Calculated properties

vdW-DF-cx predicts that monoclinic ThC2 has a volume per atom of 15.2 A^3/atom. In the lab, it shows a volume of 14.69 Å³/atom (diffraction).
PBE+D3 gives CuBaTeF (space group P4/nmm) a volume per atom of 22.4 A^3/atom.